At the DFT-r2SCAN level, ordered Zn0.5Hg0.5S0.5Te0.5(11-20) [#156] (6.5 Å film) shows an electron affinity of 4.07 eV.

At the DFT-PBE level, bct C(1 0 1) [#139] (4.3 Å film, hydrogen-capped) shows an electron affinity of 0.99 eV.

At the DFT (LDA) level, a free-standing 2D crystal of BiSbS3 [#8] (2 layers) shows an electron affinity of 5.36 eV.

According to DFT-PBE, ordered GaP0.25As0.5Sb0.25(0 1 0) [#8] (4.1 Å film) has an electron affinity of 3.74 eV.

At the rev-vdW-DF2 level, a free-standing 2D crystal of GeSb2Se4 [#160] (1 layer) (remark: doubtful) shows an electron affinity of 4.97 eV.

According to DFT-PBEsol, SnS(0 1 0) [#62] (6.0 Å film) has an electron affinity of 4.27 eV. In the lab, SnS (Pnma) shows an electron affinity of 3.65 eV (single crystal, 300 K, XPS and IPES).

At the DFT-PBE level, TiSiO4(1 0 0) [#65] (9.4 Å film) shows an electron affinity of 6.75 eV.

According to DFT-PBE, wurtzite AlP(10-10) (6.7 Å film) has an electron affinity of 3.95 eV.

According to r²SCAN+D3(BJ), a free-standing 2D crystal of tetradymite-type Sb2SeTe2 (2 layers) has an electron affinity of 4.25 eV.

At the DFT (LDA) level, the (11-20) surface of ilmenite-type MgGeO3 [R-3] (9.9 Å film) shows an electron affinity of 4.64 eV.

At the r²SCAN+D4 level, a free-standing 2D crystal of ordered Sb2Se1.5Te1.5 [#6] (2 layers) (remark: doubtful) shows an electron affinity of 4.78 eV.

According to DFT-PBEsol, the (010) surface of CdAs [Pbca] (7.8 Å film) has an electron affinity of 3.94 eV.

At the DFT (LDA) level, a free-standing 2D crystal of Bi3SbS2TeSe3 [#8] (1 layer) (remark: doubtful) shows an electron affinity of 5.44 eV.

At the SCAN level, TiO2-II(0 1 0) [#60] (8.4 Å film) shows an electron affinity of 4.55 eV. Experimentally, TiO2 (phase not stated) has an electron affinity of 4.1 eV (from conduction band minimum versus vacuum).

At the DFT (LDA) level, 2H delafossite CuInO2(11-20) (4.9 Å film) shows an electron affinity of 4.58 eV.

At the SCAN level, a sheet of Ge2SSe [Pmc21] (2 layers) (remark: doubtful) shows an electron affinity of 3.59 eV.

At the HSE06@PBE level, ordered Ge0.5Si0.5O2(0 1 0) [#14] (4.3 Å film) shows an electron affinity of 5.06 eV.

At the optB88-vdW level, a (001) film of KI (about 11 Å thick, with Na for the outermost K) shows an electron affinity of 2.52 eV.

At the DFT-PBE level, ordered CdS0.8Se0.2(11-20) [#160] (4.2 Å film) shows an electron affinity of 3.90 eV.

At the DFT-PBEsol level, a neutral S-site vacancy (V(S)) in a sheet of WSSe (36-atom cell) (remark: doubtful) shows an electron affinity of 3.75 eV.

According to DFT-PBEsol, InGaNAs(11-20) [#156] (7.5 Å film) has an electron affinity of 4.52 eV.

At the r²SCAN+D3(BJ) level, a free-standing 2D crystal of tolbachite (CuCl2) (3 layers) shows an electron affinity of 6.42 eV.

At the DFT-PBEsol level, a sheet of In3Ga3Se4Te2 shows an electron affinity of 4.05 eV.

According to LAK, the (0 1 0) surface plane of demicheleite-(I) (BiSI) (6.2 Å film) has an electron affinity of 4.01 eV. Experiment gives BiSI (Pnma) an electron affinity of 4.3 eV (film, nanostructure, UPS ionisation energy minus optical gap).

According to r²SCAN+D3(BJ)-ATM, In4AlGaAs6(0 1 0) [#8] (18.9 Å film) has an electron affinity of 4.12 eV.

At the HSE06@PBE level, In2GaP3(11-20) [#156] (10.1 Å film) shows an electron affinity of 3.97 eV.

According to PW91, rock-salt MgSe(0 0 1) [#225] (16.3 Å film) has an electron affinity of 3.25 eV.

According to HSE06@PBE, KMgSb(1 0 0) [#129] (19.4 Å film) has an electron affinity of 2.41 eV.

At the PBE+D3(BJ) level, rock-salt SrS(0 0 1) (9.0 Å film) shows an electron affinity of 1.57 eV.

According to DFT-HSE06, a free-standing 2D crystal of ordered GaTe0.5S0.5 (remark: doubtful) has an electron affinity of 3.68 eV.

According to DFT (LDA), Ga2AlAs2Sb(0 1 0) [#8] (6.3 Å film) has an electron affinity of 4.87 eV.

According to r²SCAN+D3(BJ), a free-standing 2D crystal of Bi2SeTe2 [#160] (2 layers) (remark: doubtful) has an electron affinity of 5.05 eV.